## quadruple perovskite NdCu₃Fe₄O₁₂
r2SCAN+U results
compression modulus: 209 GPa

## Ba₃SrAl₂Os₂O₁₂ (Pn3̄m, cubic)
r²SCAN results
formation energy from the elements: -2.56 eV atom⁻¹

## MgZnSe₂ (Pna2₁, orthorhombic), light: 405, lifetime: 1, gap: HSE06, bands: semilocal, shift: -0.14
HSE06, with r2SCAN's spin-orbit correction and a shift set by hand results
remark: with an input set by hand
calculated absorber band gap in the cell: 2.78 eV

## BaZrNbSe₅ (C2/m, monoclinic)
r²SCAN results
formation energy from the elements: -1.47 eV atom⁻¹

## Ag₃InGeO₅ (P2₁/m, monoclinic)
r2SCAN+rVV10 results
net magnetic moment μ: 0.00 μ_B/atom

## MgAl₄V₃B₄O₁₆ (Pm, monoclinic)
r2SCAN+U results
compression modulus: 187 GPa

## Ca₃ZnCoO₆ (C2/c, monoclinic)
r2SCAN+U results
remark: the magnetic order is undecided
net magnetic moment μ: 0.27 μ_B/atom

## MgTi₂O₅ (C2/m, monoclinic), nonmagnetic calculation
r2SCAN+U results
formation energy from the elements: -3.15 eV atom⁻¹
experimental value: MgTi2O5 (Cmcm): formation enthalpy -2509 kJ/mol (298 K, NIST-JANAF thermochemical tables)

## RhVS₄ (Pnma, orthorhombic)
r2SCAN+rVV10 results
formation energy from the elements: -0.78 eV atom⁻¹

## Li3La2V4O12 (Cmmm), (010) surface
r²SCAN results
surface energy σ: 0.94 J/m^2

## Mn2RhIr (Cmmm)
r²SCAN results
net magnetic moment μ: 0.00 μ_B/atom

## NiPd₆Hg₅ (P4/nmm, tetragonal)
r²SCAN results
remark: the magnetic order is undecided
net magnetic moment μ: 0.07 μ_B/atom